Task: estimate the PBE+D3 result for scheelite-type SrMoO4 (I41/a) (remark: the highest of several in any direction).
Answer: longitudinal-optical (LO) phonon frequency at the Brillouin zone center 893 cm-1

Q: What does PBEsol+U give for barium cobalt tungsten oxide (Ba2CoWO6) (Fm-3m, no. 225) (remark: on the crystal relaxed again in that, with a U of 3.32 eV on Co and 6.2 eV on W)?
A: The ε$_{∞}$ is 5.30.

Task: estimate the MS2 result for half-Heusler YNiSb.
Answer: atomic volume 20.8 Å^3/atom
Measurements on it find a volume of 20.96 Å³/atom (diffraction).

Task: estimate the PBE+D3 result for chalcopyrite AgInS2 (I-42d).
Answer: formation energy from the elements -0.42 eV atom⁻¹

Q: What does BLYP give for rocksalt KBr?
A: The static relative permittivity is 6.0.
In the lab, it shows a static permittivity of 4.9 (B1, 100 Hz to 10 GHz).

Q: What does DFT-r2SCAN give for Ba(IO3)2·H2O (C2/c)?
A: The formation energy from the elements is -1.14 eV atom⁻¹.
Measurements on it find a formation enthalpy of -1337 kJ/mol for Ba(IO3)2(H2O), or -1.155 eV/atom (monoclinic, 298 K).

Task: estimate the SCAN result for monoclinic ZrO2 (P21/c).
Answer: a-axis length 5.154 angstrom, unit cell dimension b 5.223 angstrom, c-axis length 5.327 angstrom and angle β between lattice vectors a and c 99.42 °
Measurements on ZrO2 (P21/c) find a = 5.147, b = 5.205, c = 5.319 Å (powder XRD, on the paper's own axes).

Task: estimate the r²SCAN+D3 result for L12 CrPt$_{3}$ (Pm$\bar{3}$m).
Answer: atomic volume 14.6 Å^3/atom
As measured, CrPt3 (Pm-3m) has a volume of 14.52 Å³/atom (diffraction).

Q: What does DFT-PBEsol give for CaFeSi$_{2}$O$_{6}$ hedenbergite?
A: The formation energy from the elements is -2.56 eV atom⁻¹.
In the lab, it shows a formation enthalpy of -678.9 kcal/mol (hedenbergite).

Task: estimate the PBE+D3 result for zincblende AlP (F$\bar{4}$3m).
Answer: compression modulus 88 GPa
Measurements on it find a bulk modulus of 95 GPa.

Q: What does revPBE+D3 give for rhombohedral GaF$_{3}$?
A: The atomic volume is 12.1 Å^3/atom.
When it is measured, the volume is 11.77 Å³/atom (293 K, diffraction).

Q: What does RPBE give for wulfenite (PbMoO$_{4}$) (I4$_{1}$/a) (remark: the highest polar mode's)?
A: The Γ-point TO mode frequency is 735 cm-1.

Task: estimate the OFR2 result for CaAlSiN$_{3}$ (Cc).
Answer: theoretical direct band gap 3.55 eV
As measured, CaAlSiN3 (Cmc21) has an optical gap of 5.3 eV (powder, absorption edge, approximate, diffuse reflection).

Task: estimate the r²SCAN+rVV10 result for Mn3B4 (Immm).
Answer: a-axis length 2.939 angstrom, unit cell dimension b 2.995 angstrom and c-axis length 12.857 angstrom
In experiments on it, a = 2.96, b = 3.032, c = 12.86 Å (diffraction, on the paper's own axes).

Task: estimate the MACE-MPA-0 (a learned potential that was trained on PBE), at its own relaxed structure and not DFT's result for orthorhombic Sb$_{2}$S$_{3}$.
Answer: formation energy from the elements -0.26 eV atom⁻¹
In experiments on it, the formation enthalpy is -34.656 kcal/mol (antimonite, 298 K).

Task: estimate the DFT-r2SCAN result for rock-salt NaCl (Fm-3m).
Answer: isotropic modulus of rigidity 17.2 GPa, tensile modulus (isotropic) 42.6 GPa, isotropic Poisson's ratio 0.243, elastic stiffness constant C$_{11}$ 59.7 GPa, elastic stiffness constant C$_{12}$ 11.7 GPa and elastic stiffness constant C$_{13}$ 11.7 GPa
Experimentally, it has a shear modulus of 15.3 GPa (halite), a Young's modulus of 40 GPa (rock salt), a Poisson's ratio of 0.26 (rocksalt), a C11 of 48.7 GPa (halite, single crystal) and a C12 of 12.4 GPa (single crystal, 298 K, adiabatic).

Task: estimate the AM05 result for ScNi (Pm$\bar{3}$m).
Answer: a-axis length 3.124 angstrom
When ScNi (Pm-3m) is measured, a = 3.171 Å (polycrystal, X-ray diffraction).

Q: What does revPBE give for Ag$_{2}$MoO$_{4}$ (Fd$\bar{3}$m) (remark: of the electrons alone, at long wavelengths)?
A: The real part of the refractive index is 2.18 and the linear birefringence is 0.000.

Task: estimate the DFT (LDA) result for Cr2GaC (P63/mmc).
Answer: net spin moment 0.00 μB per atom

Task: estimate the r²SCAN+rVV10 result for Ni3TeO6 (R3) (remark: in its own antiferromagnetic order).
Answer: net spin moment 0.00 μB per atom

Q: What does DFT-PBEsol give for BaCuB$_{2}$O$_{5}$ (C2)?
A: The atomic volume is 13.0 Å^3/atom.
Experimentally, it has a volume of 13.04 Å³/atom (diffraction).

Q: What does vdW-DF3-opt2 give for Tl$_{4}$Ta$_{2}$S$_{11}$ (P$\bar{1}$)?
A: The a-axis length is 7.708 angstrom, the unit cell dimension b is 8.829 angstrom, the c-axis length is 13.294 angstrom, the interaxial angle alpha is 73.12 °, the angle β between lattice vectors a and c is 88.51 ° and the lattice angle γ is 86.11 °.

Q: What does DFT-HSE06 give for MnGeP$_{2}$ chalcopyrite?
A: The site-resolved spin magnetic moment of Mn is 4.21 Bohr magnetons.

Q: What does vdW-DF-cx give for PbB$_{4}$O$_{7}$ (Pmn2$_{1}$)?
A: The a-axis length is 10.851 angstrom, the unit cell dimension b is 4.461 angstrom and the c-axis length is 4.253 angstrom.
Experimentally, PbB4O7 (Pmn21) has a = 10.86, b = 4.463, c = 4.251 Å (293 K, diffraction, on the paper's own axes).